Calculated properties

| compound | space group | case | functional | remark | highest Γ-point phonon frequency [1/cm] | lab value |
|---|---|---|---|---|---|---|
| CrTi2N3 | P-3m1 | - | PET-OMat-S (machine-learned potential) | without LO-TO splitting | 557 | - |
| SnNiAg2 | Pm | - | SevenNet-0 (machine-learned potential) | without LO-TO splitting | 200 | - |
| Ti3SiSe8 | C2/m | - | GFN1-xTB (tight binding) | without LO-TO splitting | 361 | - |
| NbZrSi2 | Pmmm | at 2.5 GPa | GGA-PBEsol | without LO-TO splitting | 400 | - |
| TiSiC2 | P6_3mc | +3% biaxial strain in the (0001) plane | GGA-PBEsol | without LO-TO splitting | 777 | - |
| ZrGeO4 | P2_1 | - | SevenNet-l3i5 (machine-learned potential) | doubtful; without LO-TO splitting | 724 | ZrGeO4 (I41/a): highest zone-centre phonon 802 cm⁻¹ (powder, Raman spectroscopy) |
| Li3CsS2 | P-3m1 | - | MS2 | without LO-TO splitting | 683 | - |
| 1T-RhTe2 | - | +2.4% biaxial strain in the (0001) plane, other dimensions held | GGA-PBE | without LO-TO splitting | 173 | - |
| AgTh2 | I4/mcm | on the lattice of Th2In | r2SCAN meta-GGA | without LO-TO splitting | 117 | - |
| Ca3PSb | Pmm2 | -0.75% biaxial strain in the (010) plane | GGA-PBE | without LO-TO splitting | 266 | - |
| GaB2AsSb2 | P3m1 | - | GGA-PBE | without LO-TO splitting | 598 | - |
| Ga2InBiO6 | R3 | - | MACE-MPA-0+D3(BJ) (machine-learned potential) | without LO-TO splitting | 637 | - |
| Ca2O | R-3m | on the lattice of Ca2N | vdW-DF-cx | without LO-TO splitting | 246 | - |
| Ga2CdS4 | Fd-3m | on the lattice of CdAl2S4 | GGA-PBEsol | without LO-TO splitting | 410 | unstrained Ga2CdS4 (I-4): highest zone-centre phonon 367 cm⁻¹ (infrared reflectivity) |
| CdSiNSb | P3m1 | +0.75% uniaxial strain along [1-100] | MACE-MPA-0 (machine-learned potential) | without LO-TO splitting | 784 | - |
| wurtzite-derived ZnSiN2 | - | +2% biaxial strain in the (010) plane, other dimensions held | GGA-PBE | without LO-TO splitting | 870 | - |
| L12 Ni3Pd | Pm-3m | - | GGA-PBE | without LO-TO splitting | 257 | - |
| Ge3Si | P6_3mc | +4.5% shear strain between [0001] and [1-100] | GFN1-xTB (tight binding) | without LO-TO splitting | 328 | - |
| B2NP | R3m | +3% biaxial strain in the (0001) plane | SevenNet-0 (machine-learned potential) | without LO-TO splitting | 911 | - |
| open-framework Si (Si24) | - | - | spline MEAM (force field) | without LO-TO splitting | 587 | Si (Fd-3m): highest zone-centre phonon 523 cm⁻¹ (298 K, Raman scattering) |
| rock-salt TiC | Fm-3m | +2% uniaxial strain along [001], other dimensions held | GGA-PBEsol | without LO-TO splitting | 537 | - |
| GeTiCSn | Pmm2 | - | MACE-MPA-0 (machine-learned potential) | doubtful: it relaxed to a cell whose proportions differ from the given one's by over 8%; without LO-TO splitting | 547 | - |
| cubic perovskite ZrSrO3 | - | - | PET-OMAD-S (machine-learned potential) | without LO-TO splitting | 555 | - |
| AlGaAsSb | R3m | -1% biaxial strain in the (10-10) plane | GGA-PBEsol | without LO-TO splitting | 331 | - |
| D019 AlTi3 | - | - | GGA-PBEsol | without LO-TO splitting | 320 | - |
| Ir5La | P6/mmm | - | MACE-MPA-0 (machine-learned potential) | without LO-TO splitting | 171 | - |
| PaOBr3 | C2/m | +2.4% shear strain between [100] and [010] | CHGNet 0.3.0+D3(BJ) (machine-learned potential) | without LO-TO splitting | 471 | - |
| AlGaSb2 | P3m1 | +0.5% uniaxial strain along [1-100] | PET-OMat-S+D3(BJ) (machine-learned potential) | without LO-TO splitting | 318 | - |
| HfGeSi2O8 | R3m | - | MACE-MPA-0 (machine-learned potential) | without LO-TO splitting | 1113 | - |
| Cd3SeTe2 | P3m1 | - | PET-MAD-S 1.6 (machine-learned potential) | without LO-TO splitting | 176 | - |
| CaSr2O3 | P-3m1 | - | GGA-PBE | without LO-TO splitting | 454 | - |
| MnFe4 | I4/mmm | - | PET-OMat-S (machine-learned potential) | without LO-TO splitting | 288 | - |